DFT results

Compound; Symmetry; System; Method; Remark; Result; measured
Fe₂Ni; P3̄m1, no. 164; -; EAM (force field); -; volume 11 A^3/atom; -
TiWRu₃Ni₃; Pmm2, no. 25; ε_biax = +3% in the (100) plane; PBE; -; "lattice constant a 3.553 Å; b 3.870 Å; length of lattice vector c 7.804 Å; volumetric mass density 11.00 g cm⁻³; mean nearest-neighbour distance 2.611 Å; minimum distance from Ti to its nearest neighbors 2.627 Å"; -
PbBiO2Cl; Cmcm; -; PET-OMat-S (machine-learned potential); -; volume 21 A^3/atom; volume = 19.49 Å³/atom (diffraction)
cubic BTO; -; -; PBE; doubtful; orientationally averaged effective hole mass (harmonic average) 1.185 m_e; -
Mn2OS; P21/m; -2.4% biaxial strain in the (100) plane; PBEsol; -; magnetic moment 0.0 μB/atom; -
SiWO5; Pm; -; HSE06; -; calculated band gap 4.0 eV; -
Ta₂RuFe; P4/mmm, no. 123; -; PBE; -; magnetic moment 0.4 μB/atom; -
In₃Ga₂Sb₄As; R3m, no. 160; -; LDA; -; volume 31 A^3/atom; -